Calculated properties

MACE-MPA-0 (machine-learned potential) gives orthorhombic CaMnO₄Sn (Imma, orthorhombic) (uniaxially strained by +2% along [100]) a volume per atom of 14 Å³/atom.
PET-OMat-S+D3(BJ) (machine-learned potential) predicts that rhombohedral MgN₂Zr (R3̄m, rhombohedral) has a volume per atom of 11 Å³/atom.
DFT (PBEsol) gives tetragonal ordered Ge₀.₂Si₀.₈C (I4̄m2, tetragonal) (uniaxially strained by -1.2% along [110]) a volume per atom of 11 Å³/atom.
EAM (force field) gives tetragonal TaW₇ (P4̄m2, tetragonal) a volume per atom of 17 Å³/atom.
PW91 gives Hg5S3Se2 (R3m) a volume per atom of 29 Å³/atom.
MACE-MPA-0+D3(BJ) (machine-learned potential) gives Sc2Ga2AlN5 (C2/m) a volume per atom of 10 Å³/atom.
PET-OMat-S (machine-learned potential) gives monoclinic InN₄ScY₂ (P2/m, monoclinic) (under biaxial strain of -0.8% in the (001) plane) a volume per atom of 13 Å³/atom.
PBE+D3(BJ) gives MgZn7O8 (Cm) (+2% uniaxial strain along [100]) a volume per atom of 12 Å³/atom.
GFN1-xTB (tight binding) gives monoclinic N₅NbTi₄ (C2/m, monoclinic) (uniaxially strained by +2% along [100]) a volume per atom of 9 Å³/atom.
DFT (PBEsol) gives rhombohedral AsBBiP (R3m, rhombohedral) a volume per atom of 21 Å³/atom.
DFT-LDA predicts that beta-carborundum has a volume per atom of 10 Å³/atom. When it is measured, the volume is 10.35 Å³/atom (diffraction).
PBE+D3 predicts that orthorhombic CaF₄Mg (Cmcm, orthorhombic) has a volume per atom of 13 Å³/atom.